## Ir3Au [R-3m], +2% biaxial strain in the (0001) plane
PBEsol results
lowest optical-branch frequency at the BZ center (negative for an imaginary mode): 65.26 cm-1

## Zr2SSeTe2 [Imm2, No. 44]
MACE-MPA-0 (machine-learned potential) results
cell volume per atom: 29.7 Å3/atom

## Nb3TiC2Ge2 [P3m1, No. 156]
HSE06 results
DOS within ~0.2 eV of EF: 0.387 states/eV per atom

## CZGeSe [I-4, No. 82]
r2SCAN results
computed bandgap: 0.31 eV
lab value: band gap 1.38 eV (powder, diffuse reflectance)